Simulation summary

kesterite Cu2ZnSnSe4 in I-4 / GGA-PBE / volume 24.3 Å³ per atom [experiment: Cu2ZnSnSe4 (I-42m): volume 22.93 Å³/atom (diffraction)]
Ba3Zr2SnO9 in P4/mmm, at 4 GPa / GGA-PBE / volume 14.6 Å³ per atom
Si4 Ta1 W1 in Cmmm, -2.25% uniaxial strain parallel to [001] / r²SCAN / volume 13.7 Å³ per atom
ordered Si$_{0.5}$Ge$_{0.5}$ in R-3m, +1% uniaxial strain parallel to [11-20] / mBJ / calculated band gap 0.88 eV [experiment: Si0.5Ge0.5 (alloy, amorphous): optical gap 1.43 eV (film, hydrogenated a-Si,Ge:H, about 50 at.% Ge, magnetron sputtered, Tauc plot)]
In3Al3P5As in P3m1 / GFN1-xTB (tight binding) / volume 23.9 Å³ per atom
O4 Ti1 V1 in Pc / PW91 (remark: doubtful: the average over energy may be far from the value at the Fermi level itself, and can even change the other way) / spin polarisation near the Fermi level 93.37 %
PtMn in P4/mmm, +4.5% shear strain between [100] and [001] / GGA-PBE / mean distance to the nearest neighbour 2.678 Å / shortest distance from Mn to its first shell of neighbours 2.678 Å / longest distance from Mn to its first shell of neighbours 2.796 Å
Ag3 In2 Sn2 in C2/m, under +2.25% shear between [100] and [010] / PET-MAD-S 1.6 (machine-learned potential) (remark: doubtful) / energy relative to the unstrained cell 0.319 meV/atom / shear stress 0.204 GPa